Calculated properties

## Ti2TaRu6Al3 (P-3m1)
PET-OMat-S (machine-learned potential) results
formation energy per atom: -0.74 eV atom⁻¹

## cubic InCu₄Sb (F-43m), neutral Cu-on-In antisite, relative to the pure elements, supercell of 24 atoms
DFT-HSE06 results
remark: doubtful: it includes the strain energy of another functional's geometry
E_f: -0.30 eV

## chalcopyrite GaAgS₂ (I-42d), In substituting for Ga, dopant: In, 10%
DFT-PBEsol results
computed widest band gap in the vicinity of the Fermi level: 0.849 eV
computed E_LUMO − E_HOMO: 0.849 eV
experiment: undoped GaAgS2 (I-42d): band gap = 2.73 eV

## orthorhombic NiFeB (Pmma), neutral Fe vacancy defect (11-fold site), 36-site supercell
PBEsol+DMFT results
largest lasting magnetic moment of any d shell in the paramagnetic regime: 1.801 μB
largest instantaneous d-shell magnetic moment: 2.309 μB

## trigonal PbNi₉Ge₂ (P-3m1)
HSE12 results
remark: doubtful: the average over energy may be far from the value at the Fermi level itself, and can even change the other way
electronic density of states near the Fermi level (within about 0.4 eV): 0.437 states/eV per atom

## tetragonal Sn₄CdTe₅ (I4), (100) facet, 9.8 Å thick layer
HISS results
remark: doubtful: this k-mesh is coarse for a metal
ionization potential (IP): 4.43 eV

## Pd4P (I41/a), (001) surface, 11.1 Å film
DFT-HSE06 results
electronic density of states near the Fermi level (within about 0.2 eV): 0.332 states/eV per atom

## rhombohedral Sn₃S₄Se₂ (R3), freestanding sheet, 1-layer-thick film
DFT (LDA) results
remark: doubtful
ionization potential (IP): 6.42 eV

## CaPdBN (P4/nmm), (100) surface, 13.1 Å film
HISS results
computed VBM–CBM gap: 0.38 eV

## monoclinic MnLiF₄ (P2₁/c), (001) facet, 13.1 Å thick layer
DFT-r2SCAN results
ionization potential (IP): 7.01 eV

## trigonal Cu₂AgCo₃ (P3m1), (11-20) facet, 5.1 Å thick layer
EAM (force field) results
E_surf: 1.66 J/m^2

## tetragonal TcRb₃O₄ (I-42m)
DFT-HSE06 results
theoretical density: 4.008 g/cm^3
avg. NN distance r_NN: 2.181 Å
lattice parameter a: 6.414 Å
lattice parameter c: 8.425 Å
mean separation ⟨d⟩ between rubidium and its 4 closest neighbors: 2.824 Å

## tetragonal V₈TiZr₃N₄ (I4mm)
PET-OMat-S (machine-learned potential) results
bulk modulus: 195 GPa

## Cu8Sn (I4/mmm), (001) surface, 5.6 Å film
WC results
vacuum work function: 4.29 eV

## Ti3VFe4 (P4/mmm), (110) surface, 4.1 Å film
DFT-r2SCAN results
remark: doubtful
net magnetization: 0.25 μB/atom

## monoclinic Ti₈C₃N₂ (C2/m), neutral C vacancy defect (site 1 of 2), relative to the pure elements, supercell of 26 atoms
r²SCAN+rVV10 results
E_f: 2.73 eV

## HgGeSb2 (I-42d), (110) surface, 9.0 Å film
DFT-HSE06 results
electron affinity χ: 4.42 eV

## MgRb₂HF₃, thin film exposing the (100) face, film thickness ca. 10 Å, Miller indices {100} in the underlying tetragonal lattice, Tl substitution at the outermost Rb positions
DFT-r2SCAN results
ionization potential (IP): 5.34 eV

## orthorhombic AuYMg₂ (Cmcm), (001) facet, 12.0 Å thick layer
BEEF-vdW results
computed VBM–CBM gap: 0.00 eV

## tetragonal AuZr₃ (P4/mmm), Ni substituting for Au, 1/8 substitution
DFT-r2SCAN results
electronic density of states near the Fermi level (within about 0.4 eV): 0.817 states/eV per atom

## A15 InNb₃, vanadium substituting for In, 1/8 substitution
MS1 results
electronic density of states near the Fermi level (within about 0.4 eV): 1.148 states/eV per atom

## rhombohedral SmNaSe₂ (R-3m), (11-20) facet, 4.2 Å thick layer
DFT-r2SCAN results
electron affinity χ: 4.76 eV

## trigonal CoRuSrO₆ (P312), neutral F in an interstitial position, 27-site supercell
DFT-HSE06 results
remark: doubtful
computed widest band gap in the vicinity of the Fermi level: 0.913 eV
computed E_LUMO − E_HOMO: 0.913 eV
net μ_spin per cell: 2 μB
largest local spin magnetic moment μ_spin: 1.259 μB

## inverse perovskite InSc₃N, Li substituting for In, 1/8 substitution
revTPSS results
electronic density of states near the Fermi level (within about 0.4 eV): 0.508 states/eV per atom

## trigonal CaKSbI₆ (P312), (11-20) facet, 15.7 Å thick layer
HSEsol results
computed E_g (direct): 2.977 eV

## monoclinic Cd₄MgS₂Se₃ (Cm), neutral S vacancy defect (next to 4 Cd), relative to the pure elements, supercell of 30 atoms
DFT-r2SCAN results
E_f: 3.10 eV

## KB3S5 (P1), Te substituting for S (site 2 of 5), 1 in 20
WC results
computed widest band gap in the vicinity of the Fermi level: 1.985 eV
computed E_LUMO − E_HOMO: 1.985 eV

## orthorhombic AgAu₅Pd₂ (Pbam)
DFT-HSE06 results
electronic density of states near the Fermi level (within about 0.4 eV): 0.234 states/eV per atom

## TiAl3-type Pd₃Ta, Sn substituting for Ta, dopant: Sn, 11.1%
SCAN+rVV10 results
electronic density of states near the Fermi level (within about 0.4 eV): 0.362 states/eV per atom

## orthorhombic K₂SiP₂ (Ibam), In substituting for Si, 1/6 substitution
DFT-r2SCAN results
substitutional energy: 1.19 eV

## cubic LuF₃ (Pm-3m), Cl substituting for F, 1/24 substitution
DFT-PBEsol results
computed widest band gap in the vicinity of the Fermi level: 5.824 eV
computed E_LUMO − E_HOMO: 5.824 eV

## rhombohedral ULi₆O₆ (R-3m), (10-11) facet, 5.2 Å thick layer
HISS+SOC results
computed VBM–CBM gap: 4.82 eV